Computed values

Calculations on L10 TiGa (P4/mmm) with PET-OMat-S (machine-learned potential) (remark: without LO-TO splitting) yield a highest-frequency Γ mode without LO–TO splitting of 257 cm⁻¹. Calculations on Cr1 Ta2 Ti1 W2 (C2/m, No. 12) (uniaxial ε_[100] = +3.6%, ε⊥ = 0) with DFT (PBEsol) yield an average distance from each atom to its closest neighbor of 2.720 Å, a d_min(Ti–first shell) of 2.562 Å and a maximum first-shell bond length around titanium of 2.612 Å. With MACE-MPA-0+D3(BJ) (machine-learned potential), we obtain for ordered Hf0.5Ti0.5Se2 (I4_1/amd, No. 141) (remark: without LO-TO splitting) a highest-frequency Γ mode without LO–TO splitting of 296 cm⁻¹. Calculations on wurtzite indium antimonide (P6_3mc, No. 186) (initial space group Cmc21) with vdW-DF-C09 (remark: doubtful) yield an elastic tensor component C44 of 14.60 GPa, a Voigt-Reuss-Hill Poisson ratio ν_VRH of 0.322, an estimated Vickers hardness (empirical correlation) of 2.558 GPa, a polycrystalline longitudinal sound velocity of 3.405 km s⁻¹, a polycrystalline shear wave velocity of 1.745 km s⁻¹ and a θD^el of 177.4 K. When InSb (F-43m) is measured, the Poisson's ratio is 0.298 (isotropic average of measured elastic constants), the Knoop hardness is 2.16 GPa, the longitudinal speed of sound is 3.8 km/s, the transverse speed of sound is 1.91 km/s (293 K) and the Debye temperature is 207 K. Calculations on Ga9 Lu2 Sc1 (P-3m1, No. 164) with DFT (PBE) yield a density of electronic states g(E) within roughly 0.4 eV on either side of the Fermi level of 0.373 states/eV per atom. Calculations on Fe9 Ga2 Si1 (I4/mmm, No. 139) with vdW-DF-cx yield a total magnetic moment per atom of 1.47 μB per atom. With optB86b-vdW, we obtain for CaS3 (calcium trisulfide) (Pmm2, No. 25) a calculated band gap of 0.00 eV. Calculations on Al1 In2 P1 Sb2 (Imm2, No. 44) with DFT (PBEsol) yield a unit-cell parameter a of 4.339 Å, a unit cell dimension b of 4.387 Å, a lattice parameter c of 18.50 Å, a theoretical density of 5.008 g cm⁻³ and an average distance from each atom to its closest neighbor of 2.625 Å. With rev-vdW-DF2, we obtain for Mo3 S8 Ta1 (P-6m2, No. 187) an atomic volume of 18.2 Å3/atom. With PBE+D3(BJ), we obtain for Cu1 Mg1 O2 (P-6m2, No. 187) (remark: doubtful) a density of electronic states g(E) within roughly 0.4 eV on either side of the Fermi level of 0.575 states/eV per atom and a degree of spin polarisation around EF of -20.91 %. With SCAN, we obtain for C2 Si1 Ti1 (P6_3mc, No. 186) ((11-20) biaxial strain, ε = -0.8%) a strain energy per atom of 2.041 meV atom⁻¹ and a mean biaxial stress (tension positive) of -3.163 GPa. With HSE06 hybrid DFT, we obtain for Ba1 O6 Pb1 Ti2 (Pmm2, No. 25) (lattice parameters set to BaPbZr2O6 values) a calculated band gap of 3.07 eV. Calculations on ordered PbS0.6Te0.4 (I-4m2, No. 119) with PET-OMat-S (machine-learned potential) (remark: without LO-TO splitting) yield a highest-frequency Γ mode without LO–TO splitting of 209 cm⁻¹. Calculations on As1 Bi1 Rb6 (P4/mmm, No. 123) with PBE+D3(BJ) yield an atomic volume of 40.7 Å3/atom. With HSE06@PBE, we obtain for Al2 As3 Ga1 In1 Sb1 (Amm2, No. 38) a calculated minimum direct band gap of 1.125 eV. Calculations on C1 Cr1 N1 Ti1 (R3m, No. 160) (ε_biax = -3% in the (0001) plane, all other strains zero) with DFT (PBEsol) yield an average distance from each atom to its closest neighbor of 2.007 Å, a d_min(N–first shell) of 2.050 Å and a maximum first-shell bond length around nitrogen of 2.061 Å.